First-principles data

ZnMgHg$_{2}$Cd$_{4}$Te$_{8}$ (space group P1) / PET-OMat-S+D3(BJ) (machine-learned potential) / average volume per atom 33.7 A^3/atom
thortveitite-type Sc2Ge2O7 (space group C2/m), (110) surface, 5.1 Å film / DFT-PBEsol / ionisation energy 7.18 eV
SrPtZn (space group Pnma), Cd substituting for Zn, 25% Cd / DFT (LDA) / density of states within about 0.4 eV of the Fermi energy 0.352 states/eV per atom
AlRu$_{2}$Nb (space group Fm$\bar{3}$m) / HSEsol / density of states within about 0.4 eV of the Fermi energy 0.025 states/eV per atom
cotunnite HfO2 (space group Pnma), (010) surface, 9.9 Å film / DFT-r2SCAN / ionisation energy 7.66 eV
Ac$_{2}$MgO$_{4}$ (space group I4/mmm) / r²SCAN+D4 / average volume per atom 14.6 A^3/atom
ZnCd$_{5}$S$_{4}$Te$_{2}$ (space group P3m1), P$_\text{Te}$ (site 2 of 2), 1 of 8 replaced / DFT-HSE06 / calculated E$_{gap}$ (HOMO-LUMO) 0.000 eV
gallium dibromide, thin film exposing the (001) face, thickness ~10 Å, I replacing the outermost Br atoms / HSEsol / ionisation energy 6.86 eV
Mo$_{4}$S$_{5}$SeTe$_{2}$ (space group Pm), Sb$_\text{Te}$ (site 2 of 2), 1 of 4 replaced / rVV10 / calculated largest energy gap near the Fermi level 0.469 eV / calculated E$_{gap}$ (HOMO-LUMO) 0.000 eV
Sn3Ge2S5Se5 (space group P1), P substituting for S (site 2 of 5), 1 in 10 / r²SCAN+D3(BJ) / calculated largest energy gap near the Fermi level 0.261 eV / calculated E$_{gap}$ (HOMO-LUMO) 0.000 eV
Li5ReO6 (space group C2/m) / DFT-r2SCAN / length of lattice vector a 5.030 Å / b-axis lattice constant 8.676 Å / c-axis length 4.997 Å [experiment: a = 5.068, b = 8.732, c = 5.029 Å (on the paper's own axes)]
Hg$_{2}$GeSiP$_{4}$ (space group I$\bar{4}$) / DFT-HSE06 / B$_{0}$ 79 GPa
Bi$_{3}$Sr$_{3}$BaLiO$_{12}$ (space group R$\bar{3}$m) / DFT-r2SCAN (remark: doubtful: the cell and its end members may not have kept one structure) / ΔE$_{mix}$ vs. Im$\bar{3}$m LiBa$_{4}$Bi$_{3}$O$_{12}$ and Im$\bar{3}$m LiSr$_{4}$Bi$_{3}$O$_{12}$ 0.859 meV atom⁻¹
LiMgN (space group F-43m), (110) surface, 8.8 Å film / DFT-r2SCAN / γ$_{surf}$ 1.51 J m-2
VNb$_{2}$TaC$_{2}$ (space group P3m1), (11$\bar{2}$0) facet, 4.6 Å slab / DFT-r2SCAN / average nearest-neighbor distance 2.055 Å / film thickness (nucleus to nucleus) 3.040 Å / shortest interatomic distance 1.960 Å
U$_{2}$SbN$_{2}$ (space group P$\bar{3}$m1), (11$\bar{2}$0) facet, 7.6 Å slab / DFT-PBEsol / average nearest-neighbor distance 2.335 Å / film thickness (nucleus to nucleus) 6.088 Å / shortest interatomic distance 2.125 Å
Rh$_{3}$NbTi$_{2}$ (space group P4/mmm), V$_\text{Nb}$[0], supercell size: 24 atoms / r²SCAN+SOC / density of states within about 0.4 eV of the Fermi energy 0.836 states/eV per atom
Au$_{2}$NaKCs$_{2}$As$_{2}$ (space group Pm) / DFT-r2SCAN / average electron effective mass 0.51 m0
CdLiRb$_{2}$F$_{6}$ (space group Fm$\bar{3}$m) / SevenNet-0 (machine-learned potential) / E$_{form}$ -2.35 eV/atom
Al$_{2}$RhTa (space group P4/mmm) / DFT-r2SCAN / calculated energy band gap 0.00 eV
AlGaSc (space group Pnma) / PET-MAD-S 1.6 (machine-learned potential) (remark: without LO-TO splitting) / top zone-centre optical mode 306 cm^-1
YVO4 (space group C2/c), Ta substituting for Y, 1 in 4 / DFT-HSE06 (remark: doubtful) / calculated largest energy gap near the Fermi level 2.089 eV [experiment: undoped YVO4 (I41/amd): optical gap 4.0 eV (absorption edge, approximate)]
Cu$_{8}$O$_{7}$ (space group I$\bar{4}$m2), V$_\text{O}$[0] (site 5 of 5), in the copper-rich limit, using a cell of 30 atoms / DFT-PBEsol (remark: doubtful: it relaxed to a cell whose proportions differ from the given one's by over 8%) / ΔE$_{f}$ 0.39 eV
FeCoRh2As4 (space group Cc) / DFT-PBEsol / E$_{form}$ -0.40 eV/atom